{"compound": "antimony thiophosphate", "space_group": "C2221", "method": "r²SCAN+rVV10", "theoretical smallest direct gap including spin–orbit coupling (SOC) [eV]": 2.09}
{"compound": "Cs2NaIrF6", "space_group": "R-3m", "method": "r²SCAN", "theoretical smallest direct gap including spin–orbit coupling (SOC) [eV]": 2.77}
{"compound": "Sr2SnGeTe4", "space_group": "P2/m", "method": "r²SCAN+rVV10", "theoretical smallest direct gap including spin–orbit coupling (SOC) [eV]": 1.29}
{"compound": "K2TiI4Cl2", "space_group": "C2/m", "method": "r²SCAN+rVV10", "theoretical smallest direct gap including spin–orbit coupling (SOC) [eV]": 0.94}
{"compound": "Cs2TlSn2Br7", "space_group": "I4/mmm", "method": "r²SCAN+rVV10", "theoretical smallest direct gap including spin–orbit coupling (SOC) [eV]": 0.94}
{"compound": "ordered SnTe0.5Se0.5", "space_group": "Pmc21", "method": "r²SCAN+rVV10", "theoretical smallest direct gap including spin–orbit coupling (SOC) [eV]": 0.80}
{"compound": "orthorhombic perovskite cadmium hafnate", "method": "r²SCAN", "theoretical smallest direct gap including spin–orbit coupling (SOC) [eV]": 3.09}
{"compound": "Pb6MoO6(BO3)2", "space_group": "Cmcm", "method": "r²SCAN+rVV10", "theoretical smallest direct gap including spin–orbit coupling (SOC) [eV]": 2.31}
{"compound": "AgHg2PaI6", "space_group": "P-3m1", "method": "r²SCAN+rVV10", "theoretical smallest direct gap including spin–orbit coupling (SOC) [eV]": 1.09}
{"compound": "KSnAsS5", "space_group": "Pbam", "method": "r²SCAN+rVV10", "theoretical smallest direct gap including spin–orbit coupling (SOC) [eV]": 2.11, "measured": "band gap = 2.11 eV (powder, diffuse reflectance)"}
{"compound": "C7H5NO5Pb", "space_group": "P21/c", "method": "r²SCAN+rVV10", "theoretical smallest direct gap including spin–orbit coupling (SOC) [eV]": 2.81}
{"compound": "Ac2ZrP2N6", "space_group": "R-3m", "method": "r²SCAN", "theoretical smallest direct gap including spin–orbit coupling (SOC) [eV]": 2.39}
{"compound": "double perovskite LiBa2IO6", "method": "r²SCAN", "theoretical smallest direct gap including spin–orbit coupling (SOC) [eV]": 3.07}
{"compound": "Rb2PbCd2Se4", "space_group": "C2/m", "method": "r²SCAN+rVV10", "theoretical smallest direct gap including spin–orbit coupling (SOC) [eV]": 1.93}
{"compound": "RaAsH", "space_group": "R3m", "method": "r²SCAN+rVV10", "theoretical smallest direct gap including spin–orbit coupling (SOC) [eV]": 1.27}
{"compound": "InSb2S4I", "space_group": "C2/m", "method": "r²SCAN+rVV10", "theoretical smallest direct gap including spin–orbit coupling (SOC) [eV]": 1.01}
{"compound": "indium(III) telluride", "space_group": "C2/m", "method": "r²SCAN+rVV10", "theoretical smallest direct gap including spin–orbit coupling (SOC) [eV]": 0.49, "measured": "In2Te3 (F-43m): smallest direct gap = 1.14 eV (298 K)"}
{"compound": "Li2Pb5Cl12", "space_group": "C2/m", "method": "r²SCAN+rVV10", "theoretical smallest direct gap including spin–orbit coupling (SOC) [eV]": 2.73}
{"compound": "Sr2HfSnO6", "space_group": "Fm-3m", "method": "r²SCAN", "theoretical smallest direct gap including spin–orbit coupling (SOC) [eV]": 4.86}
{"compound": "CeCdI6", "space_group": "P-31m", "method": "r²SCAN+rVV10", "theoretical smallest direct gap including spin–orbit coupling (SOC) [eV]": 0.67}
{"compound": "CsTl2BrF2", "space_group": "P21/m", "method": "r²SCAN+rVV10", "theoretical smallest direct gap including spin–orbit coupling (SOC) [eV]": 3.57}
{"compound": "CeAgBiS4", "space_group": "Imma", "method": "r²SCAN+rVV10", "theoretical smallest direct gap including spin–orbit coupling (SOC) [eV]": 0.70}
{"compound": "PbC4N6", "space_group": "Pnma", "method": "r²SCAN", "theoretical smallest direct gap including spin–orbit coupling (SOC) [eV]": 3.51}
{"compound": "silver tetrafluoroaurate", "space_group": "C2/c", "method": "r²SCAN+rVV10", "theoretical smallest direct gap including spin–orbit coupling (SOC) [eV]": 1.65}